Ni4Pt4Mo (I4/mmm, tetragonal) | PBEsol | V/N 13.1 Å^3/atom
Ga3B3As4P2 (P3m1, trigonal) | SevenNet-l3i5 (machine-learned potential) | V/N 17.3 Å^3/atom
PtCo3 (Pm-3m) | r2SCAN | V/N 12.2 Å^3/atom
TaCaN2 (I4_1/amd, tetragonal) | PBEsol | V/N 11.6 Å^3/atom
SnNi7 (P-6m2, hexagonal), -1.2% isotropic strain within the (0001) plane | PBEsol | V/N 11.3 Å^3/atom
TiCuAl (Imma) | MACE-MPA-0 (machine-learned potential) | V/N 14.7 Å^3/atom
YB12 (Fm-3m, cubic) | r2SCAN+D3(BJ) | V/N 8.0 Å^3/atom; vs measured: volume 8.11 Å³/atom (diffraction)
GaB3N4 (Imm2, orthorhombic), at 2 gigapascals | PET-OMAD-S+D3(BJ) (machine-learned potential) | V/N 9.7 Å^3/atom